First-principles data

| Compound | Symmetry | System | lab value | Functional | Remark | Result |
|---|---|---|---|---|---|---|
| ordered ZnGe$_{0.5}$Si$_{0.5}$Sb$_{1.5}$P$_{0.5}$ | P1, no. 1 | - | - | r2SCAN meta-GGA | - | formation energy -0.09 eV per atom |
| Zn$_2$MgS$_3$ | P3m1, no. 156 | - | - | r2SCAN meta-GGA | - | calculated lowest direct bandgap 2.935 eV |
| ordered In$_{0.4}$Al$_{0.6}$As | I$\bar{4}$m2, no. 119 | under 2 GPa | - | HSE06 hybrid DFT | - | lowest zone-center optical phonon frequency (negative if imaginary) 50.29 cm⁻¹ |
| ZnCu$_2$Sc | Fm$\bar{3}$m, no. 225 | - | - | r2SCAN meta-GGA | - | density ρ 6.849 g/cc; average distance from each atom to its closest neighbor 2.654 Å; cell length a 6.129 Å; mean bond length between the Cu site and its 8 nearest neighbours 2.654 Å |
| VW3Se7Te | P3m1 | - | - | r²SCAN+SOC | - | electronic density of states near the Fermi level (within about 0.4 eV) 0.169 states/eV per atom; highest spin magnetic moment among all atomic sites 1.086 Bohr magnetons; largest magnitude of the atomic orbital moment μ$_L$ 0.006 Bohr magnetons |
| rhombohedral barium titanium oxide | - | biaxial ε$_∥$ = -1.6%, (11$\bar{2}$0) plane | unstrained BaTiO3 (R3m): volume = 12.83 Å³/atom (diffraction) | r2SCAN meta-GGA | - | cell volume per atom 12.7 A^3/atom |
| NiV | P2$_1$/m, no. 11 | -1.6% [010] uniaxial strain | - | SevenNet-l3i5 (machine-learned potential) | - | total energy per atom referenced to zero strain 1.779 meV atom⁻¹; σ$_{uniaxial}$ (tensile > 0) -3.034 GPa |
| Au$_2$InSb | Pm, no. 6 | +1.5% [010] uniaxial strain | - | HSEsol+SOC | doubtful: it relaxed to a cell whose proportions differ from the given one's by over 8% | cell volume per atom 21.0 A^3/atom |
| CrB-type vanadium monoboride | - | - | - | DFT-LDA | - | electronic density of states near the Fermi level (within about 0.2 eV) 0.292 states/eV per atom; ⟨v$_F$⟩ 4.159 10⁵ m/s |
| Mn$_4$C$_5$ | I4/m, no. 87 | - | - | DFT (PBEsol) | - | magnetization M 0.25 Bohr magnetons per atom |
| Fe$_7$Mn | Fm$\bar{3}$m, no. 225 | - | - | TM | - | magnetization M 2.72 Bohr magnetons per atom |
| LaCa$_2$Se$_3$ | Immm, no. 71 | - | - | HSE06 hybrid DFT | - | calculated bandgap 0.00 eV |
| PdPt$_2$Ir | P4/mmm, no. 123 | - | - | HSE06 hybrid DFT | without LO-TO splitting | highest optical phonon frequency at Γ 206 cm⁻¹ |
| ordered Hf$_{0.5}$Zr$_{0.5}$SSe | P2/m, no. 10 | - | - | r²SCAN+D3(BJ) | - | cell volume per atom 24.0 A^3/atom |
| ordered Mg$_2$Si$_{0.5}$Ge$_{0.5}$O$_4$ | P3m1, no. 156 | - | - | DFT (PBEsol) | - | effective mass of electrons 0.41 mₑ |
| ordered NiGeS$_{0.5}$Te$_{1.5}$ | R3m, no. 160 | keeping the Pb$_2$Ge$_2$STe$_3$ lattice | - | MACE-MPA-0 (machine-learned potential) | - | lowest zone-center optical phonon frequency (negative if imaginary) -39.04 cm⁻¹ |
| ordered In$_{0.4}$Al$_{0.6}$Sb | R$\bar{3}$m, no. 166 | - | - | HSE06 hybrid DFT | - | calculated bandgap 0.00 eV |
| HfTiCN | I$\bar{4}$m2, no. 119 | - | - | DFT (PBEsol) | without LO-TO splitting | highest optical phonon frequency at Γ 698 cm⁻¹ |
| Ga2GeTe | I-42d | - | - | r²SCAN-L | - | formation energy -0.24 eV per atom |
| GaSb | R-3m | - | - | DFT (PBEsol) | - | cell volume per atom 28.8 A^3/atom |
| Au$_4$Zr | I4/m, no. 87 | - | - | r2SCAN meta-GGA | - | electronic density of states near the Fermi level (within about 0.4 eV) 0.403 states/eV per atom; largest normal-mode wavenumber at the simulation cell's Brillouin-zone center 181.4 cm⁻¹ |
| CaBa$_2$B$_2$Te$_2$Se$_4$ | P$\bar{1}$, no. 2 | - | - | SevenNet-0+D3(BJ) (machine-learned potential) | - | cell volume per atom 28.7 A^3/atom |
| RbNa2H2F | I4/mmm | - | - | DFT (PBEsol) | without LO-TO splitting | highest optical phonon frequency at Γ 930 cm⁻¹ |
| NiRu$_2$Mo$_3$ | P$\bar{6}$m2, no. 187 | - | - | HSE06 hybrid DFT | without LO-TO splitting | highest optical phonon frequency at Γ 250 cm⁻¹ |
| ordered CuSn$_{0.5}$Si$_{0.5}$As$_2$ | I$\bar{4}$2m, no. 121 | - | - | HISS | - | electronic density of states near the Fermi level (within about 0.4 eV) 0.257 states/eV per atom |
| Hg$_2$ZnAu$_6$Pt$_3$ | Cmm2, no. 35 | biaxial ε$_∥$ = +2%, (100) plane | - | HSEsol | - | cell volume per atom 16.8 A^3/atom |
| CV$_2$ | P$\bar{3}$m1, no. 164 | uniaxial [11$\bar{2}$0] strain of +2.4%, laterally clamped | - | DFT (PBEsol) | - | lowest zone-center optical phonon frequency (negative if imaginary) 213.6 cm⁻¹ |
| Al$_3$NiRh$_2$ | P4/mmm, no. 123 | - | - | SevenNet-0 (machine-learned potential) | - | formation energy -0.95 eV per atom |
| B20 AlPt | - | - | - | DFT (PBEsol) | without LO-TO splitting | highest optical phonon frequency at Γ 345 cm⁻¹ |
| CuPt-ordered GaAlAs2 | R3m | - | - | DFT (PBEsol) | - | cell volume per atom 22.8 A^3/atom |
| ordered MgS$_{0.25}$Se$_{0.5}$Te$_{0.25}$ | P$\bar{4}$m2, no. 115 | +0.8% [110] uniaxial strain | - | HSE06 hybrid DFT | - | calculated bandgap 2.85 eV |
| AlMn$_3$Cr$_2$ | P4/mmm, no. 123 | biaxial ε$_∥$ = +3%, (001) plane | - | DFT-LDA | - | electronic density of states near the Fermi level (within about 0.2 eV) 0.792 states/eV per atom; total energy per atom referenced to zero strain 31.05 meV atom⁻¹; average in-plane normal stress (+ tensile, − compressive) 14.88 GPa |